DFT results

Task: estimate the GGA-PBEsol result for GeSiC<sub>2</sub> (R3m).
Answer: enthalpy of formation 0.1 eV/atom

Q: What does GGA-PBEsol give for ScLiN2Br2 (P2_1/c)?
A: The enthalpy of formation is -1.0 eV/atom.

Task: estimate the PET-OMat-S+D3(BJ) (machine-learned potential) result for InGa<sub>3</sub>Te<sub>2</sub>Se<sub>2</sub> (P3m1).
Answer: enthalpy of formation -0.4 eV/atom

Q: What does r²SCAN give for MnSb (P63/mmc) (started as wurtzite) (remark: doubtful: it includes the strain energy of another functional's geometry)?
A: The enthalpy of formation is 0.0 eV/atom.
Experiment gives MnSb (P63/mmc) a formation enthalpy of -27.2 kJ/mol (hexagonal, 298 K).

Q: What does rVV10 give for SnPtSe4 (P-3m1)?
A: The enthalpy of formation is -0.3 eV/atom.

Task: estimate the PBE+D3(BJ) result for Ge3Si3N8 (R3) (remark: doubtful: it includes the strain energy of another functional's geometry).
Answer: enthalpy of formation -0.6 eV/atom

Q: What does revTPSS give for TeSe (C2) (remark: doubtful: it includes the strain energy of another functional's geometry)?
A: The enthalpy of formation is 0.0 eV/atom.

Task: estimate the PET-OMAD-S (machine-learned potential) result for BaSrAu10 (P6/mmm).
Answer: enthalpy of formation -0.4 eV/atom

Task: estimate the SevenNet-l3i5 (machine-learned potential) result for ScRuBi2O6 (P4/mmm).
Answer: enthalpy of formation -1.4 eV/atom

Task: estimate the GGA-PBEsol result for BeHfSi (P63/mmc).
Answer: enthalpy of formation -0.7 eV/atom

Q: What does GGA-PBEsol give for molybdenum monosulfide (MoS) (P6<sub>3</sub>/mmc) (remark: doubtful)?
A: The enthalpy of formation is -0.2 eV/atom.

Q: What does optB88-vdW give for magnesium niobate (MgNb<sub>2</sub>O<sub>6</sub>) (P4<sub>2</sub>/mnm) (remark: doubtful: it includes the strain energy of another functional's geometry)?
A: The enthalpy of formation is -3.0 eV/atom.
Experimentally, MgNb2O6 (Pbcn) has a formation enthalpy of -2576 kJ/mol (powder, DSC heat of reaction of MgO with Nb2O5).

Task: estimate the PBE+D3(BJ) result for PtHgSb<sub>3</sub> (I4mm).
Answer: enthalpy of formation 0.1 eV/atom

Task: estimate the MS2 result for hexagonal antiperovskite NaBa<sub>3</sub>N (remark: doubtful: it includes the strain energy of another functional's geometry).
Answer: enthalpy of formation -0.4 eV/atom

Task: estimate the WC result for Sr<sub>2</sub>LaTaO<sub>6</sub> (Pmm2).
Answer: enthalpy of formation -3.2 eV/atom

Task: estimate the GGA-PBEsol result for Au<sub>4</sub>Ag<sub>5</sub>In<sub>3</sub> (P3m1).
Answer: enthalpy of formation -0.1 eV/atom

Task: estimate the GGA-PBE result for HfWO<sub>4</sub> (C2/m).
Answer: enthalpy of formation -2.5 eV/atom

Q: What does MACE-MPA-0 (machine-learned potential) give for RhGe (Pnma)?
A: The enthalpy of formation is -0.6 eV/atom.
Experiment gives RhGe (Pnma) a formation enthalpy of -110 kJ/mol (by direct synthesis calorimetry).

Task: estimate the LDA result for RbCuScN<sub>2</sub> (P-4m2).
Answer: enthalpy of formation -0.7 eV/atom

Task: estimate the GGA-PBEsol result for Ag3In4 (I4/mmm).
Answer: enthalpy of formation 0.0 eV/atom

Task: estimate the SevenNet-l3i5 (machine-learned potential) result for Pb6SSe5 (P2/m).
Answer: enthalpy of formation -0.6 eV/atom

Q: What does r²SCAN give for Hg<sub>4</sub>Se<sub>3</sub>Te (P3m1) (remark: doubtful)?
A: The enthalpy of formation is -0.2 eV/atom.

Q: What does MACE-MPA-0+D3(BJ) (machine-learned potential) give for GeCO<sub>4</sub> (C2)?
A: The enthalpy of formation is -1.5 eV/atom.

Q: What does GGA-PBEsol give for TiN<sub>2</sub>S<sub>6</sub> (Fdd2)?
A: The enthalpy of formation is 0.0 eV/atom.

Q: What does GGA-PBEsol give for PdAgCuBi (P3m1)?
A: The enthalpy of formation is 0.2 eV/atom.

Task: estimate the PET-OMat-S (machine-learned potential) result for Ti<sub>2</sub>WPtSi<sub>4</sub> (Pm).
Answer: enthalpy of formation -0.4 eV/atom

Task: estimate the r²SCAN result for Ba2SnO4 (Pnma).
Answer: enthalpy of formation -2.5 eV/atom

Task: estimate the GGA-PBE result for TmTbNi14Ga3 (R3m).
Answer: enthalpy of formation -0.4 eV/atom

Q: What does PET-MAD-S 1.6 (machine-learned potential) give for AuAg<sub>2</sub>CuIn (R3m)?
A: The enthalpy of formation is 0.1 eV/atom.

Q: What does r²SCAN give for HfPtPd<sub>2</sub>Ge<sub>2</sub> (P2/m) (remark: doubtful: it includes the strain energy of another functional's geometry)?
A: The enthalpy of formation is -0.5 eV/atom.

Task: estimate the GGA-PBEsol result for LiBiWO<sub>6</sub> (Imma).
Answer: enthalpy of formation -1.6 eV/atom

Task: estimate the PET-MAD-S 1.6 (machine-learned potential) result for AgGaSeTe (Cm) (remark: doubtful: it includes the strain energy of another functional's geometry).
Answer: enthalpy of formation -0.1 eV/atom